Calculations on O4ScTa [Cmc2_1] with MACE-MPA-0 (machine-learned potential) yield a ΔEf of -3.25 eV/atom. Calculations on ScNb2 [P63/mmc] with MACE-MPA-0 (machine-learned potential) yield a ΔEf of 0.26 eV/atom. Calculations on NbSe8Ta [P422] with rSCAN (remark: doubtful: it includes the strain energy of another functional's geometry) yield a ΔEf of -0.58 eV/atom. Calculations on Mg6Sb3As [R-3m] with SevenNet-l3i5 (machine-learned potential) yield a ΔEf of -0.34 eV/atom. Calculations on Fe7W [Im-3m] with DFT (r2SCAN) (remark: doubtful: it includes the strain energy of another functional's geometry) yield a ΔEf of 0.10 eV/atom. Calculations on BeGePt2 [Fm-3m] with DFT-PBE yield a ΔEf of -0.29 eV/atom. Calculations on BiSbTe3 [R3m] with MS2 (remark: doubtful: it includes the strain energy of another functional's geometry) yield a ΔEf of -0.16 eV/atom. Calculations on a sheet of PtTaVS6 with MACE-MPA-0 (machine-learned potential) yield a ΔEf of -0.67 eV/atom. Calculations on N5Sc3Y2 [Immm] with DFT-PBE yield a ΔEf of -2.00 eV/atom. With DFT-PBEsol, we obtain for Hf4N5Zr [R-3m] a ΔEf of -1.98 eV/atom. With DFT-PBEsol, we obtain for CoHfMn [Imma] (remark: not the ground state) a ΔEf of -0.34 eV/atom. Calculations on O6RuSnSr2 [I4/m] with DFT (r2SCAN) (remark: doubtful: it includes the strain energy of another functional's geometry) yield a ΔEf of -2.25 eV/atom. With PBE+U, we obtain for Co2Ge2K2O7 [Ama2] a ΔEf of -1.90 eV/atom. With rSCAN, we obtain for As2Fe2Sr [I4/mmm] (remark: doubtful: it includes the strain energy of another functional's geometry) a ΔEf of -0.40 eV/atom. Calculations on NiAgAl2 [R-3m] with WC yield a ΔEf of -0.24 eV/atom. With rev-vdW-DF2, we obtain for F2Ge [Fm-3m] a ΔEf of -2.03 eV/atom. Experiment gives F2Ge (P212121) a formation enthalpy of -157.3 kcal/mol (single crystal, 298 K, fluorine bomb calorimetry). With r²SCAN+rVV10, we obtain for CdO4S [Cmcm] (remark: doubtful: it includes the strain energy of another functional's geometry) a ΔEf of -1.63 eV/atom. When CdO4S (Pmn21) is measured, the formation enthalpy is -933.2 kJ/mol (powder, standard thermochemical table). With DFT-PBEsol, we obtain for Cd4SSe3 [Cm] a ΔEf of -0.58 eV/atom. Calculations on Ga3InP4 [P3m1] with SCAN (remark: doubtful: it includes the strain energy of another functional's geometry) yield a ΔEf of -0.39 eV/atom. With MS2, we obtain for Hf2NTe [Pmm2] a ΔEf of -0.78 eV/atom. Calculations on Ru7Co [Pmmm] with PET-OMat-S (machine-learned potential) yield a ΔEf of 0.14 eV/atom. Calculations on Mn2O11Sb2Ti2 [C2/m] with PBE+U yield a ΔEf of -2.33 eV/atom. Calculations on N2SiZn [R3m] with DFT-PBE (remark: doubtful: it includes the strain energy of another functional's geometry) yield a ΔEf of -0.41 eV/atom. With MACE-MPA-0 (machine-learned potential), we obtain for Mn5Ga3Al2 [C2/m] a ΔEf of -0.21 eV/atom. Calculations on NiO3P [C2/m] with rev-vdW-DF2 yield a ΔEf of -1.42 eV/atom. Calculations on AuCo2Mn [Pmm2] with DFT (r2SCAN) (remark: doubtful: it includes the strain energy of another functional's geometry) yield a ΔEf of -0.07 eV/atom. Calculations on Co6MoW [P-6m2] with DFT (r2SCAN) (remark: doubtful: it includes the strain energy of another functional's geometry) yield a ΔEf of 0.10 eV/atom. With PBE+D2, we obtain for Al2AsSb [P3m1] (remark: doubtful: it includes the strain energy of another functional's geometry) a ΔEf of -0.25 eV/atom. With PET-OMat-S (machine-learned potential), we obtain for Ti2GaAl [Cmmm] a ΔEf of -0.44 eV/atom. With PBE+U, we obtain for BiCr2O10Sr5 [I4/mmm] a ΔEf of -2.67 eV/atom. Calculations on N2ScY [P3m1] with DFT-PBEsol yield a ΔEf of -1.79 eV/atom. Calculations on InTe [Fm-3m] with rVV10 yield a ΔEf of -0.30 eV/atom. Experimentally, InTe (I4/mcm) has a formation enthalpy of -71.2 kJ/mol (298.15 K, direct synthesis in a calorimetric bomb).